Calculated properties

[DFT (PBEsol)] zavaritskite (BiOF): volume per atom = 14.3 Å3/atom; vs measured: volume 14.66 Å³/atom (diffraction)